Al₄Ga₂P₅As in P3m1, trigonal, (0001) in-plane biaxial strain of -3% | PET-OMAD-S (machine-learned potential) | volume: 19.9 Å^3/atom
Pb2MgSbBi in Cmc21, on the lattice of Ca2MgSbBi | MACE-MPA-0 (machine-learned potential) | isotropic shear modulus μ (Hill approximation): 5.66 GPa | aggregate Young's modulus Y (VRH): 16.08 GPa | polycrystalline Poisson's ratio ν (Hill average): 0.420 | longitudinal sound velocity v_l (polycrystalline): 2.222 km/s | transverse acoustic velocity v_T in polycrystalline form: 0.826 km/s | θ_D from the mean sound velocity: 89.04 K
NbFeSr₂O₆ in C2/m, monoclinic, under uniaxial strain of +2.4% in the [010] direction, other dimensions fixed | MS-PBEl (remark: not the ground state) | average DOS within approximately ±0.2 eV of the Fermi level: 0.478 states/eV per atom | spin polarization near E_F: -28.45 % | maximum spin magnetic moment on a single atom: 1.936 μ_B
TlNO₂ in P3₁21, trigonal | optB88-vdW | electron band mass: 1.12 m_0
BiZnCaSb in I4/mmm, tetragonal | HSE06 | E_form: -0.53 eV per atom
GaV₄S₈ in F-43m, cubic, (001) in-plane biaxial strain of -1.5% | r²SCAN | crystal density: 4.007 g/cm3 | average nearest-neighbour interatomic distance: 2.259 angstrom | minimum first-shell coordination distance d_min of Ga: 2.262 angstrom | distance from Ga to its farthest first-shell neighbor: 2.262 angstrom | (001) out-of-plane strain: 1.223 %
Zr₂SiC in P6₃/mmc, hexagonal | LAK (remark: doubtful: it includes the strain energy of another functional's geometry) | E_form: -0.77 eV per atom
Al₂Ni₂LaMg in P-3m1, trigonal, in the MgLaNi₂Ga₂ lattice | MVS | average DOS within approximately ±0.2 eV of the Fermi level: 0.619 states/eV per atom
AlFeGe in I4mm, tetragonal | r²SCAN | volume: 13.0 Å^3/atom
Sc₂C in P-3m1, trigonal, (0001) in-plane biaxial strain of -0.75% | r²SCAN | theoretical energy band gap: 0.00 eV
SiH₃BrClF in Pnma, orthorhombic | r²SCAN+D3(BJ) | crystal density: 2.147 g/cm3 | average nearest-neighbour interatomic distance: 1.689 angstrom | lattice parameter along the a axis: 9.657 angstrom | b lattice parameter: 6.857 angstrom | unit-cell parameter c: 7.730 angstrom | mean Si-site bond distance (CN = 3): 1.474 angstrom
SnGe₂C₃Si₂ in P1, triclinic, (001) in-plane biaxial strain of +1.2% | HSE06 | theoretical energy band gap: 0.57 eV
NiPtZr₂Si₄ in Pm, monoclinic | r²SCAN | E_form: -0.49 eV per atom
Pd₅Eu in P6/mmm, hexagonal, (0001) in-plane biaxial strain of +0.5% | PET-OMat-S (machine-learned potential) | volume: 18.8 Å^3/atom
W₅Nb₂ in R-3m, rhombohedral | PBEsol | average DOS within approximately ±0.2 eV of the Fermi level: 0.411 states/eV per atom
Ga₃In₃P₂As₄ in P3m1, trigonal | r²SCAN | E_form: -0.39 eV per atom
TiZr₂HfN₄ in Fmmm, orthorhombic | MACE-MPA-0 (machine-learned potential) | volume: 11.5 Å^3/atom
CoHf₁₅ in Cmmm, orthorhombic | HSE06 | theoretical energy band gap: 0.00 eV
H₄Pb₂CuO₄Cl₂ in P4mm, tetragonal | TASK | maximum spin magnetic moment on a single atom: 0.673 μ_B
Cs₂N₃I in P4/mbm, tetragonal | r²SCAN | electron band mass: 0.65 m_0
zincblende MgSe in F-43m, cubic, strained +3.38% in shear between [001] and [110] | GLLB-SC | directionally averaged hole effective mass (harmonic mean): 0.660 m_0
W₆Nb₇O₃₀ in P3, trigonal | MACE-MPA-0 (machine-learned potential) | lowest zone-centre optic mode frequency (negative when imaginary): -197.2 1/cm
cubic perovskite URbO₃ | LDA+U | maximum spin magnetic moment on a single atom: 1.070 μ_B [measured: ordered moment 0.2 μB (for U, low-temperature neutron powder diffraction)]
Sr₃GeO in Pnma, orthorhombic, +1.2% strain applied along the [010] axis | PBEsol | volume: 25.4 Å^3/atom [measured: unstrained Sr3GeO (Pnma): volume 25.73 Å³/atom (diffraction)]